* triclinic NaH<sub>2</sub>P<sub>3</sub>O<sub>9</sub> (P-1, triclinic): r2SCAN calculated band gap 6.44 eV
* tetragonal GaBi (P4/mmm, tetragonal): LDA (VWN) calculated band gap 0.00 eV
* wurtzite BP (P6<sub>3</sub>mc, hexagonal), -2% equibiaxial strain in (0001): HSE06@PBE calculated band gap 1.46 eV [observed: unstrained BP (F-43m): band gap 2.1 eV]
* rhombohedral BaTiO3 (R3m): HSEsol calculated band gap 4.00 eV [observed: BaTiO3 (perovskite, P4mm): band gap 3.3 eV (approximate)]